Computed values

GW (G₀W₀@PBE) predicts that ordered Sn₀.₅Si₀.₅O₂ (Cmmm) has a theoretical E_g of 4.14 eV.
DFT-HSE06 gives AlIn₂P₃ (P3m1) (uniaxially strained by +1.6% along [0001]) a theoretical E_g of 1.77 eV.
GW (G₀W₀@PBE) predicts that ordered Mg₀.₅Hg₀.₅Se (P3m1) (uniaxially strained by -1.5% along [11̄00]) has a theoretical E_g of 0.79 eV.
DFT-r2SCAN predicts that VInMg₂O₆ (Cc) has a theoretical E_g of 2.42 eV.
GW (G₀W₀@PBEsol) gives Ga3AlN4 (P3m1) (+1.6% uniaxial strain along [0001]) a theoretical E_g of 3.44 eV. In the lab, Al0.25Ga0.75N (alloy, amorphous) shows an optical gap of 4.1 eV (film, from transmission cutoff near 300 nm, UV-visible transmission).
DFT-PBE predicts that LaMg₂Te₃F (P6̄m2) (biaxial ε_∥ = +1.6%, (0001) plane) has a theoretical E_g of 1.38 eV.
DFT (LDA) gives monoclinic HfO2 (P21/c) a theoretical E_g of 3.82 eV. As measured, it has a band gap of 5.7 eV (monoclinic).
LAK predicts that PbTiBa₂O₆ (Amm2) (biaxial ε_∥ = +1.5%, (001) plane) has a theoretical E_g of 0.76 eV.
rev-vdW-DF2 predicts that Ga₄N₃Sb (P3m1) (at 0.5 gigapascals) has a theoretical E_g of 0.00 eV.
DFT-HSE06 predicts that MoWO₅ (Amm2) has a theoretical E_g of 0.00 eV.
HSE06@PBE gives ordered RbTa₀.₅Nb₀.₅O₃ (P4/mmm) (+3.6% shear, axes [110] and [001]) a theoretical E_g of 3.30 eV.
GFN1-xTB (tight binding) gives Si₅CGe₄ (I4̄m2) (biaxial ε_∥ = +1%, (001) plane) a theoretical E_g of 0.31 eV.
GW (G₀W₀@PBE) gives PbF2 (Fm-3m) (+1.5% shear strain between [110] and [001]) a theoretical E_g of 6.17 eV. Measurements on unstrained PbF2 (Fm-3m) find a band gap of 5.84 eV (298 K, reflectance).
DFT-r2SCAN gives AlCr₃N (Pm3̄m) (at the lattice parameters of Cr₃GaN) a theoretical E_g of 0.00 eV.
DFT-PBEsol predicts that Ta₆ZrC₇ (R3̄m) (biaxial ε_∥ = -0.75%, (0001) plane) has a theoretical E_g of 0.00 eV.
PBE+D3(BJ) gives hexagonal La₂O₃ (biaxial ε_∥ = -1%, (0001) plane) a theoretical E_g of 3.89 eV. Experiment gives unstrained La2O3 (P-3m1) a band gap of 6.0 eV (approximate).
LDA (VWN) gives fluorite-type CuAl2 (Fm-3m) a theoretical E_g of 0.00 eV. As measured, CuAl2 (CuAl2 type, I4/mcm) has a band gap of 0 eV (a metal, no gap).
MS2 predicts that AuCu3-type Ga₃Lu has a theoretical E_g of 0.00 eV. As measured, it has a band gap of 0 eV (a metal, no gap).
DFT-PBE predicts that ordered In₀.₈Ga₀.₂P₀.₂As₀.₈ (I4̄m2) has a theoretical E_g of 0.00 eV.
SCAN predicts that TaTiSi (Pnma) has a theoretical E_g of 0.00 eV.
GW (G₀W₀@PBE) gives Mg₃S₂Se (P6̄m2) a theoretical E_g of 3.11 eV.
HSE06@PBE predicts that Si2GeO6 (C222) (+1.6% biaxial strain in the (001) plane, other dimensions held) has a theoretical E_g of 6.36 eV.
DFT-HSE06 predicts that HfGeO₄ (P4̄m2) (at the lattice parameters of HfTiO₄) has a theoretical E_g of 2.30 eV.
DFT-PBEsol predicts that HgCu₂Zr (Fm3̄m) has a theoretical E_g of 0.00 eV.
DFT-PBEsol gives Ir₄ScSm (F4̄3m) a theoretical E_g of 0.00 eV.
DFT-PBE predicts that Au2AgBi (P-6m2) has a theoretical E_g of 0.00 eV.
PBEsol0 gives zinc-blende Si₀.₅Ge₀.₅ (F4̄3m) a theoretical E_g of 1.71 eV. As measured, Si0.5Ge0.5 (alloy, amorphous) has an optical gap of 1.45 eV (film, hydrogenated a-Si,Ge:H, about 50 at.% Ge, glow discharge, Tauc plot).
rev-vdW-DF2 predicts that HfTiNb2Si4 (Pmmm) has a theoretical E_g of 0.00 eV.
DFT-HSE06 gives Sc2O2Se (I4/mmm) (at 5 GPa) a theoretical E_g of 1.97 eV.
GW (G₀W₀@PBE) predicts that NbNaO₃ (R3m) has a theoretical E_g of 3.96 eV. In the lab, NbNaO3 (Pbcm) shows a band gap of 3.4 eV (photoconductivity).
DFT-PBEsol gives zircon-type ScPO₄ (+1.5% strain along [110], no Poisson relaxation) a theoretical E_g of 4.60 eV. Experimentally, unstrained ScPO4 (I41/amd) has a band gap of 7.2 eV.
DFT-HSE06 predicts that MgSrCl₄ (P4/mmm) has a theoretical E_g of 4.36 eV.